With AM05, we obtain for Sn₆N₆TeS₂ [P3̄1m] a volume of 16.3 Å³/atom. Calculations on Ba₃C [Cmme] with MACE-MPA-0 (machine-learned potential) (remark: doubtful: it relaxed to a cell whose proportions differ from the given one's by over 8%) yield a volume of 41.9 Å³/atom. With PET-MAD-S 1.6 (machine-learned potential), we obtain for Ta₂Nb₅ [I4/mmm] (-1% biaxial strain parallel to (001)) a volume of 18.1 Å³/atom. Calculations on Ir₅Cu [P4/mmm] with DFT-PBEsol yield a volume of 13.7 Å³/atom. With DFT-r2SCAN, we obtain for Mg₂ZnAs₂ [Ibam] (ε_[001] = +1.5%, uniaxial) a volume of 19.8 Å³/atom. With DFT-r2SCAN, we obtain for Hf₂W₂N₃ [Imm2] (-3% biaxial strain parallel to (010)) a volume of 11.4 Å³/atom. With DFT-HSE06, we obtain for Ni₂AuCuIn₈ [P422] a volume of 19.8 Å³/atom. With BLYP, we obtain for CaIrAu [Imma] a volume of 20.8 Å³/atom. With rev-vdW-DF2, we obtain for Mg₃Sn₄GeO₈ [Pm] (at 6 gigapascals) a volume of 14.3 Å³/atom. Calculations on V₄IrNi₃ [R3̄m] (at 1.5 gigapascals) with DFT-PBEsol yield a volume of 12.2 Å³/atom. With Stillinger-Weber (force field), we obtain for hexagonal ZnTe [P6₃mc] (ε_[112̄0] = +1%, uniaxial) a volume of 28.5 Å³/atom. As measured, unstrained ZnTe (P63mc) has a volume of 27.59 Å³/atom (diffraction). Calculations on WRu₃ [Imm2] (ε_[001] = -4.5%, uniaxial) with DFT-PBEsol yield a volume of 13.6 Å³/atom.